Calculated properties

Task: estimate the r²SCAN+D3(BJ) result for As2Se3 (space group No. 12) (under uniaxial strain of +1.5% in the [100] direction).
Answer: a-axis length 13.84 Å, cell length b 3.730 Å, lattice parameter c 9.452 Å, density 5.285 g cm⁻³, mean nearest-neighbour (NN) spacing 2.481 Å and d_min(As–first shell) 2.418 Å
Experimentally, As2Se3 (C2/m) has a = 13.37, b = 3.73, c = 9.31 Å (powder, diffraction, on the paper's own axes). Experimentally, unstrained As2Se3 (monoclinic, P21/c) has a density of 4.85 g/cm³ (single crystal, 293 K).

Task: estimate the HSE06 result for Cu3In (space group P63/mmc).
Answer: calculated band-gap energy 0.0 eV

Q: What does r²SCAN give for WVO4 (space group Imm2)?
A: The net magnetic moment μ is 0.5 μB/atom.

Q: What does PBEsol give for SrSn2 (space group I41/amd)?
A: The bulk modulus is 38 GPa.